Calculated properties

We ran optB88-vdW on rhombohedral CdSnPAs (R3m) and found that its ΔHf is -0.01 eV per atom. When Mo substituting for W (site 2 of 3) in TiW3Al2C2 (P3m1) (1 in 12) is calculated with r²SCAN, the ΔE_sub is -0.47 eV. When a (112̄0)-oriented surface of trigonal lanthanum yttrium oxide (LaYO₃) (P3m1) (7.6 Å thick film) is calculated with PBE0@PBE, the computed electronic band gap is 4.98 eV. We ran MACE-MPA-0 (machine-learned potential) on a (112̄0)-oriented surface of trigonal In₂GaAs₃ (P3m1) (6.4 Å thick film) and found that its γ_surf is 0.48 J/m2. We ran rev-vdW-DF2 on rhombohedral ordered GeSe₀.₇₅S₀.₂₅ (R3m) and found that its volume per atom is 22.6 A^3/atom. We ran GGA-PBEsol on monoclinic Sn₂SiGe₃ (Cm) (remark: doubtful) and found that its N(E) within ~0.2 eV of EF is 0.026 states/eV per atom. We ran GGA-PBEsol on monoclinic ordered Hf₀.₅Zr₀.₅N (P2/m) and found that its N(E) within ~0.4 eV of EF is 0.300 states/eV per atom. When calcite-type ScBO3 (R-3c) is calculated with GGA-PBE, the compression modulus is 160 GPa. Measurements on it find a bulk modulus of 166 GPa (synchrotron powder XRD in a diamond anvil cell at room temperature). We ran GGA-PBEsol on a slab model of the (001) surface of MoPt₂ (thickness ~12 Å, Ag replacing the outermost Pt atoms) and found that its N(E) within ~0.2 eV of EF is 0.753 states/eV per atom. We ran rSCAN on an ultrathin sheet of rhombohedral ZrSeTe (R3m) (3 ML) and found that its E_vac − E_VBM is 5.84 eV. When a (100)-oriented surface of anhydrite (calcium sulphate) (Cmcm) (10.5 Å thick film) is calculated with r²SCAN, the E_vac − E_VBM is 7.75 eV. When an Al substitutional on Zn (next to 12 Zn) in cubic MoZn₇ (Fm3̄m) (substituted fraction x = 1/28) is calculated with GGA-PBEsol, the N(E) within ~0.4 eV of EF is 0.275 states/eV per atom.